DFT (PBEsol) run on NbTi3O8 (R-3m), at 2.5 GPa finished: volume = 9.3 Å³/atom
BLYP run on Nb2CrSe4 (C2/m) (remark: doubtful) finished: volume = 20.6 Å³/atom; vs experimental value: volume = 19.17 Å³/atom (diffraction)